DFT results

* triclinic Na4Al3Si3O12(O2) (space group P1): DFT (r2SCAN) density ρ 2.35 g/cm³, formation energy with respect to competing phases 46 meV per atom, cohesive energy (E_coh) 5.55 eV/atom
* tetragonal Sr2Co2O5 (space group P4/nbm): r²SCAN+U maximum atomic magnetic moment μ_max 2.73 μ_B, saturation magnetic polarisation Js 0.00 T, energy of the lowest non-ferromagnetic order relative to the ferromagnetic state -268 meV per magnetic atom; vs experiment: SrCoO2.5 (Ima2): ordered moment = 3.12 μB (for Co, give or take 0.13, the larger of two, on the octahedral site, at 10 K, by neutron diffraction, on a powder)